When Co$_2$C [Pnnm] is calculated with PET-OMAD-S (machine-learned potential), the mean atomic volume is 8.8 Å³ per atom. Experiment gives Co2C (Pnnm) a volume of 9.38 Å³/atom (diffraction).